orthorhombic Nb<sub>3</sub>Ni<sub>2</sub>Ta [Amm2], biaxial ε<sub>∥</sub> = -2.4%, (100) plane by HSE (remark: without LO-TO splitting) → ω<sub>max</sub>(Γ) 275 1/cm
Heusler InMgPd<sub>2</sub> by r²SCAN (remark: without LO-TO splitting) → ω<sub>max</sub>(Γ) 246 1/cm
Ba2InO3Br [P4/nmm], -2% biaxial strain in the (001) plane by r²SCAN (remark: without LO-TO splitting) → ω<sub>max</sub>(Γ) 571 1/cm
scheelite-type BaWO4 [I41/a], +3% biaxial strain in the (001) plane by r²SCAN (remark: without LO-TO splitting) → ω<sub>max</sub>(Γ) 929 1/cm [lab value: unstrained BaWO4 (scheelite, tetragonal, I41/a): highest zone-centre phonon 924 cm⁻¹ (powder, Raman)]
Ruddlesden-Popper Ba<sub>2</sub>O<sub>4</sub>Zr, -1% [100] uniaxial strain by GGA-PBEsol (remark: without LO-TO splitting) → ω<sub>max</sub>(Γ) 553 1/cm
tetragonal PtTa [P4/mmm] by HSE (remark: without LO-TO splitting) → ω<sub>max</sub>(Γ) 162 1/cm
orthorhombic Al<sub>6</sub>Ga<sub>3</sub>Hf<sub>2</sub>Zr [Fmmm], under an applied pressure of 2 GPa by r²SCAN (remark: without LO-TO splitting) → ω<sub>max</sub>(Γ) 351 1/cm
orthorhombic AsP<sub>2</sub>TeY<sub>4</sub> [Cmmm], using the Sc<sub>4</sub>AsP<sub>2</sub>Te cell parameters by MACE-MPA-0 (machine-learned potential) (remark: without LO-TO splitting) → ω<sub>max</sub>(Γ) 320 1/cm